Simulation summary

With GGA-PBEsol, we obtain for cubic Fe (Im-3m) (initial structure: BCC) an elastic tensor component C12 of 178.6 GPa, an elastic tensor component C44 of 124.4 GPa and a max. atomic spin moment ms of 2.196 μ_B. Experiment gives it a C12 of 141 GPa (α, single crystal), a C44 of 117 GPa (bcc) and an ordered moment of 2.22 μB (bcc, for Fe, polarised neutron diffraction).
Calculations on Ni (Fm-3m) with LDA yield an elastic tensor component C12 of 207.4 GPa, an elastic tensor component C44 of 154.4 GPa, a max. atomic spin moment ms of 0.548 μ_B, a VRH Poisson's ratio of 0.309, a speed of sound (longitudinal, polycrystalline) of 6.410 km s⁻¹ and a polycrystalline shear wave velocity of 3.369 km s⁻¹. When it is measured, the C12 is 150 GPa (rounded values), the C44 is 122 GPa (fcc, single crystal), the ordered moment is 0.6 μB (fcc, for Ni, 0 K, neutron diffraction), the Poisson's ratio is 0.312 (293 K, unmagnetised, soft), the longitudinal speed of sound is 5480 m/s, or 5.48 km/s and the transverse speed of sound is 3080 m/s, or 3.08 km/s (fcc).
With GGA-PBE, we obtain for β-Co an elastic tensor component C12 of 170.1 GPa, an elastic tensor component C44 of 144.3 GPa, a max. atomic spin moment ms of 1.738 μ_B, a VRH Poisson's ratio of 0.291, a speed of sound (longitudinal, polycrystalline) of 6.237 km s⁻¹ and a polycrystalline shear wave velocity of 3.388 km s⁻¹. In the lab, it shows a C12 of 160 GPa (298 K), a C44 of 92 GPa (298 K) and a Poisson's ratio of 0.337 (β (fcc), 298 K). In the lab, Co (P63/mmc) shows a longitudinal speed of sound of 5.88 km/s (293 K) and a transverse speed of sound of 3.049 km/s (298 K). In the lab, Co (cubic close-packed (fcc), nanocrystalline, Fm-3m) shows an ordered moment of 1.8 μB (film, 21.6 nm, for Co, 300 K, SQUID magnetometry).
With GGA-PBE, we obtain for B2 FeRh (Pm-3m) an elastic tensor component C12 of 163.6 GPa, an elastic tensor component C44 of 109.5 GPa and a max. atomic spin moment ms of 3.248 μ_B. In the lab, FeRh (Pm-3m) shows an ordered moment of 3.17 μB (CsCl type, for Fe, ferromagnetic state above 320 K, near-equiatomic).
Calculations on L10 CoPt with GGA-PBEsol yield an elastic tensor component C12 of 113.1 GPa, an elastic tensor component C13 of 183.8 GPa, an elastic tensor component C33 of 349.1 GPa, an elastic tensor component C44 of 150.6 GPa, a max. atomic spin moment ms of 1.827 μ_B and a VRH Poisson's ratio of 0.287. As measured, CoPt (P4/mmm) has an ordered moment of 1.7 μB (for Co, on a powder).